Formula  Symmetry  System  Functional  Remark  Result  expt.
wurtzite ZnS  P63mc  +0.75% [0001] uniaxial strain  Stillinger-Weber (force field)  -  average volume per atom 19.8 A^3/atom  unstrained ZnS (P63mc): volume = 19.81 Å³/atom (diffraction)
hexagonal Al1 Co6 Mo1  P-6m2  biaxially strained by -0.8% in the (11-20) plane  PBE  -  a 5.059 Å; c-axis length 4.066 Å; calculated density 8.710 g/cm3; average nearest-neighbor distance 2.483 Å; distance from molybdenum to the closest atom in its first coordination shell 2.529 Å; longest Mo bond length in the first coordination shell 2.560 Å  -
tetragonal Lu1 Nb1 O6 Sr2  P4/mmm  -  SevenNet-l3i5 (machine-learned potential)  -  GH 61.94 GPa; isotropic Young's modulus in the Voigt–Reuss–Hill (VRH) scheme 162.3 GPa; second-order elastic constant C11 305.3 GPa; second-order elastic constant C12 72.21 GPa; second-order elastic constant C13 62.08 GPa; second-order elastic constant C33 283.6 GPa  -
NaScF4  P-6  -1% biaxial strain in the (11-20) plane  PBEsol  doubtful  direction-averaged hole mass mh (harmonic mean) 5.772 m0  -
monoclinic Al2 La1 O6 Y1  P21/c  -  PBEsol  -  electron effective mass m* 0.47 m0  -
orthorhombic Nb2 O5  Pbam  +0.5% [010] uniaxial strain  CHGNet 0.3.0 (machine-learned potential)  doubtful: it relaxed to a cell whose proportions differ from the given one's by over 8%  E_strained − E_unstrained 0.019 meV per atom; σ_uniaxial (tensile > 0) 0.050 GPa  -
monoclinic Br1 F5 Li6  P2/m  at a pressure of 6 GPa  rev-vdW-DF2  -  calculated Eg (direct) 3.674 eV  -
monoclinic ordered Sc0.6In0.2Al0.2N  C2/c  -  PBE  -  formation energy -1.25 eV/atom  -
Ba2TaSnO6  P4/mmm  -  r2SCAN  -  near-Fermi-level density of states (DOS, window half-width ≈ 0.2 eV) 0.060 states/eV per atom  -
monoclinic In3 N6 Sc2 Y1  C2  -  PBE  doubtful: it includes the strain energy of another functional's geometry  formation energy -0.73 eV/atom  -
tetragonal Cs1 H1 I1 Na1  P4mm  -  WC  -  second-order elastic constant C11 22.93 GPa; second-order elastic constant C12 7.05 GPa; second-order elastic constant C13 4.67 GPa; second-order elastic constant C33 29.35 GPa; second-order elastic constant C44 -0.91 GPa  -
rhombohedral Br1 Ca1 Mg1 P1  R3m  -  PBE+D3(BJ)  -  a 4.050 Å; c-axis length 20.07 Å; calculated density 3.062 g/cm3; average nearest-neighbor distance 2.728 Å  -